First-principles data

MACE-MPA-0 (machine-learned potential) predicts that an atomically thin sheet of B2PN (+1.5% equibiaxial in-plane strain) (remark: doubtful: it relaxed to a cell whose proportions differ from the given one's by over 8%; without LO-TO splitting) has a highest zone-center phonon frequency of 917 cm-1. HSE06@PBE gives monoclinic ordered Ge0.75Si0.25O2 (P2) (uniaxially strained by +1.5% along [100]) a calculated smallest direct gap of 3.880 eV. SevenNet-l3i5 (machine-learned potential) gives rhombohedral Fe3PbSn (R-3m) a formation energy of 0.05 eV/atom. PBE+U gives orthorhombic Rb4Cu3CoF12 (Amm2) a volume of 14.4 Å³/atom. r²SCAN gives hexagonal gadolinium oxide (P-3m1) a largest spin moment on one atom of 6.829 μB. GGA-PBE predicts that trigonal TiTaCSn (P3m1) (remark: doubtful: it includes the strain energy of another functional's geometry) has a formation energy of 0.59 eV/atom. r2SCAN+rVV10 predicts that FeCl2 (C2/m) (on the lattice of MnCl2) has a net magnetic moment of 0.00 μB/atom. When unstrained FeCl2 (R-3m) is measured, the saturation moment per atom is 1.467 μB (single crystal, in a saturating field, 4.2 K, saturation magnetisation above the metamagnetic transition). DFT-LDA gives hexagonal MoVSe4 (P-6m2) a largest spin moment on one atom of 0.681 μB. RPBE+D3 gives sibirskite (CaHBO3) (ε_biax = +1% in the (001) plane) a calculated band gap of 5.20 eV. GGA-PBEsol predicts that cubic Ag3Hg (Pm-3m) has a volume of 17.6 Å³/atom. GGA-PBE gives rhombohedral Fe2ScIn3S8 (R-3m) (ε_biax = -0.75% in the (0001) plane) a lattice constant a of 7.494 Å, a lattice constant c of 18.37 Å, a density of 4.223 g/cm³, a mean distance to the nearest neighbour of 2.408 Å, a shortest distance from S to its first shell of neighbours of 2.321 Å and a longest distance from S to its first shell of neighbours of 2.658 Å. r²SCAN predicts that cubic CePdSn (F-43m) has a formation energy of -0.84 eV/atom.